First-principles data

When MoGe2 (Pnma) is measured, the volume is 15.65 Å³/atom (diffraction). At the hybrid DFT (HSE06) level, C11b MoGe2 shows a volume per atom of 14.8 Å3/atom.
At the DFT (LDA) level, PbLi2PH (Cmcm, no. 63) shows a DOS near E_F (about ±0.4 eV) of 0.136 states/eV per atom.
According to DFT (LDA), HfTiBr3Cl3 (P31m) (1 + 1 superlattice) has a DOS near E_F (about ±0.4 eV) of 0.525 states/eV per atom.
At the MACE-MPA-0 (machine-learned potential) level, CdZnCr2Hf4 (Pmmm, no. 47) (1/1 SL) shows a G_H of 51.00 GPa, a VRH Young's modulus of 132.3 GPa, a Poisson's ratio (Voigt–Reuss–Hill average) of 0.297, a speed of sound (longitudinal, polycrystalline) of 3.960 km s⁻¹, a shear sound speed (polycrystalline) of 2.126 km s⁻¹ and a Debye temperature derived from elastic moduli of 268.1 K.
According to DFT (r2SCAN), CoIrCr (P21/m, no. 11) has a volume per atom of 11.9 Å3/atom.
According to hybrid DFT (HSE06), Ga2AgS3Br (Cm, no. 8) has a cell length a of 12.71 Å, a b lattice parameter of 3.709 Å, a lattice parameter c of 7.306 Å, a crystallographic density D_x of 4.130 g/cc, an average nearest-neighbor distance of 2.312 Å and a conventional unit-cell parameter β of 98.60 °.
According to WC, In4SbAs2P (Cm, no. 8) (1/1 SL) (remark: doubtful: it includes the strain energy of another functional's geometry) has a heat of formation of -0.14 eV/atom.
At the PET-OMAD-S (machine-learned potential) level, Ag2CaSrAsP (P-3m1, no. 164) (2/2 SL) shows a G_H of 33.75 GPa, a VRH Young's modulus of 85.16 GPa, a second-order elastic constant C11 of 139.5 GPa, a second-order elastic constant C12 of 55.69 GPa, a second-order elastic constant C13 of 32.92 GPa and a second-order elastic constant C33 of 64.27 GPa.
According to DFT (PBEsol), LaTaO4 (Cmc21) has a heat of formation of -3.33 eV/atom.
According to DFT (r2SCAN), Zn2Ni2SrBaGe4 (C222, no. 21) has a volume per atom of 19.4 Å3/atom.
According to DFT (LDA), Ga2ZnIr2Co2Fe (P4/mmm, no. 123) (2/2 SL) has a DOS near E_F (about ±0.4 eV) of 0.565 states/eV per atom, a spin polarization near E_F of -12.03 %, a G_H of 102.8 GPa, a VRH Young's modulus of 270.7 GPa, a second-order elastic constant C11 of 401.2 GPa and a second-order elastic constant C12 of 139.7 GPa.
When Pd (Fm-3m) is measured, the volume is 14.75 Å³/atom (diffraction). According to DFT (r2SCAN), bcc Pd has a volume per atom of 15.1 Å3/atom.
In the lab, SnZnP2 (I-42d) shows a formation enthalpy of -86.6 kJ/mol. At the hybrid DFT (HSE06) level, chalcopyrite SnZnP2 shows a heat of formation of -0.25 eV/atom.
According to HISS+SOC, Pd2LaSbP (P4/nmm, no. 129) has a theoretical VBM–CBM gap of 0.00 eV.
At the PET-OMAD-S (machine-learned potential) level, ordered YSi1.5Ge1.5 (C2/m, no. 12) (2/2 SL) shows a G_H of 58.48 GPa, a VRH Young's modulus of 143.0 GPa, a Poisson's ratio (Voigt–Reuss–Hill average) of 0.223, a speed of sound (longitudinal, polycrystalline) of 5.620 km s⁻¹, a shear sound speed (polycrystalline) of 3.356 km s⁻¹ and a Debye temperature derived from elastic moduli of 413.1 K.
At the DFT (r2SCAN) level, Co2Ta2TiZr (Cmmm, no. 65) (1/1 SL) shows a volume per atom of 15.7 Å3/atom.